DFT results

When IrTe2 in P-3m1 is calculated with r²SCAN+rVV10, the V/N is 24.4 Å3/atom. Measurements on IrTe2 (C2) find a volume of 23.77 Å³/atom (100 K, diffraction).
When WSrBS5 in P1 is calculated with DFT (r2SCAN), the ΔHf is -1.06 eV/atom.
We ran r²SCAN+U on MoFe2O4 in C2/m and found that its mass density is 5.64 g/cm³ and its energy relative to the most stable decomposition products is -7 meV per atom.
We ran r²SCAN+U on CrGaFe2O6 in R3 and found that its ΔHf is -1.97 eV/atom.